Crystal; Symmetry; System; Theory; Remark; Result; experimental value
LaYAl2O6; R32; -1% biaxial strain in the (0001) plane; LAK; -; me* 1.08 m₀; -
rhombohedral manganous oxide; #166; -; CHGNet 0.3.0 (machine-learned potential); doubtful; average volume per atom 11.4 Å3/atom; MnO (Fm-3m): volume = 10.97 Å³/atom (diffraction)
trigonal PtNiAl3; #156; +1% isotropic strain within the (0001) plane; GGA-PBE; -; "unit-cell parameter a 4.192 Å; lattice parameter c 5.051 Å; crystal density 7.230 g cm⁻³; average nearest-neighbor distance ⟨dNN⟩ 2.488 Å; minimum first-shell coordination distance d_min of Pt 2.505 Å; longest Pt bond length in the first coordination shell 2.875 Å"; -
orthorhombic SnSrZr2O6; #65; -; MS2; doubtful: it includes the strain energy of another functional's geometry; enthalpy of formation -3.00 eV per atom; -
BaAg2ZrTe4; Cmm2; -; vdW-DF-C09; -; average volume per atom 31.7 Å3/atom; -
trigonal ordered In0.5Ga0.5P; #156; +4.5% [11-20]/[1-100] shear strain; GFN1-xTB (tight binding); -; lowest optical-branch frequency at the BZ center (negative for an imaginary mode) 53.24 cm⁻¹; -
rhombohedral ordered In1.5Ga0.5O3; #146; -; GLLB-SC; -; calculated direct gap Eg,dir 3.384 eV; -
4H-metallic silver; #194; -0.75% uniaxial deformation along [1-100]; GGA-PBEsol; without LO-TO splitting; top zone-centre optical mode 179 cm⁻¹; -
monoclinic Ta5TiC6; #12; -; PET-MAD-S 1.6 (machine-learned potential); without LO-TO splitting; top zone-centre optical mode 650 cm⁻¹; -
monoclinic ordered WSe1.5S0.5; #8; -1.5% isotropic strain within the (100) plane; PBE+D3(BJ); -; "longest Se bond length in the first coordination shell 2.533 Å; out-of-plane strain normal to (100) 0.853 %"; -
orthorhombic Bi2RuFeO6; #25; under biaxial strain of +1% in the (100) plane, other dimensions fixed; rev-vdW-DF2; doubtful; net magnetic moment μ 0.33 μB/atom; -
CdSn3O4; -; isolated sheet; PW91; doubtful; hole effective mass (harmonic mean over directions) 3.957 m₀; -
orthorhombic TeMoO6; #38; -; rev-vdW-DF2; -; calculated E_gap 0.00 eV; -
KLaNb2O6; P4/mmm; -; LDA; doubtful: it includes the strain energy of another functional's geometry; enthalpy of formation -3.14 eV per atom; -
tetragonal germanium(IV) selenide; #122; -; GGA-PBE; -; "hole effective mass (harmonic mean over directions) 0.485 m₀; G_VRH 10.22 GPa; E_Hill 24.99 GPa; C11 28.33 GPa; C12 -0.34 GPa"; GeSe2 (amorphous): shear modulus = 11 GPa, Young's modulus = 27.5 GPa
rock-salt RbBr; Fm-3m; -1% biaxial strain in the (001) plane; GGA-PBEsol; -; average volume per atom 39.4 Å3/atom; unstrained RbBr (Fm-3m): volume = 40.65 Å³/atom (diffraction)
orthorhombic NbIr; #51; -; r²SCAN; -; "density of electronic states g(E) within roughly 0.2 eV on either side of the Fermi level 0.902 states/eV per atom; avg. Fermi velocity vF 4.380 10⁵ m/s"; -
tetragonal Sr2CuO2Br2; #139; -2.4% isotropic strain within the (100) plane; PBE+D4; -; "density of electronic states g(E) within roughly 0.2 eV on either side of the Fermi level 0.135 states/eV per atom; strain energy 6.036 meV per atom; mean in-plane stress (negative in compression) -2.147 GPa"; -
hexagonal manganese monotelluride; #194; +1.2% isotropic strain within the (0001) plane; LDA; -; average volume per atom 17.6 Å3/atom; unstrained MnTe (Fm-3m): volume = 26.73 Å³/atom (diffraction)
orthorhombic zinc indate; #62; -2.4% uniaxial deformation along [100]; GGA-PBEsol; -; "hole effective mass (harmonic mean over directions) 1.759 m₀; strain energy 3.921 meV per atom; uniaxial stress (tension positive) -3.861 GPa"; -
orthorhombic In2GaP3; #44; -; SevenNet-0 (machine-learned potential); -; lowest optical-branch frequency at the BZ center (negative for an imaginary mode) 71.40 cm⁻¹; -
GeSiC2; P3m1; P3m1 order with 38% unlike pairs; LDA; doubtful: it includes the strain energy of another functional's geometry; enthalpy of formation 0.08 eV per atom; -
cubic ordered Hf0.5Ti0.5Ir2; #216; -; PET-MAD-S 1.6 (machine-learned potential); -; average volume per atom 16.2 Å3/atom; -
moschelite (dimercury diiodide); -; P = 2 GPa; vdW-DF-cx; -; me* 0.16 m₀; -
Ge2PBr; -; isolated sheet, under an in-plane biaxial strain of +1%; GGA-PBEsol; doubtful; hole effective mass (harmonic mean over directions) 0.280 m₀; -
ScZnAlO4; R3m; -; GGA-PBEsol; -; enthalpy of formation -2.83 eV per atom; -
orthorhombic BaSr2Sb2; #36; -; GGA-PBEsol; -; "crystal density 4.752 g cm⁻³; average nearest-neighbor distance ⟨dNN⟩ 3.303 Å; unit-cell parameter a 5.192 Å; cell length b 19.92 Å; lattice parameter c 7.517 Å; Sr-site bond distance averaged over the first neighbor shell 3.561 Å"; -
MnZrO3; R3c; -; GGA-PBE; not the ground state; enthalpy of formation -2.72 eV per atom; -
gallium monoarsenide; -; -; r²SCAN; -; enthalpy of formation -0.46 eV per atom; formation enthalpy = -17 kcal/mol (298 K)
Au3In2; P-3m1; -0.5% uniaxial strain along [11-20]; GGA-PBE; -; "density of electronic states g(E) within roughly 0.2 eV on either side of the Fermi level 0.297 states/eV per atom; strain energy 0.022 meV per atom; uniaxial stress (tension positive) -0.001 GPa"; -
hexagonal CaGa2P2; #194; P = 3 GPa; WC; -; lowest optical-branch frequency at the BZ center (negative for an imaginary mode) 53.55 cm⁻¹; -
monoclinic Mo4S5SeTe2; #8; -1.5% isotropic strain within the (100) plane; rev-vdW-DF2; -; "unit-cell parameter a 26.97 Å; cell length b 3.230 Å; lattice parameter c 5.560 Å; crystal density 6.136 g cm⁻³; average nearest-neighbor distance ⟨dNN⟩ 2.464 Å; minimum first-shell coordination distance d_min of Mo 2.386 Å"; -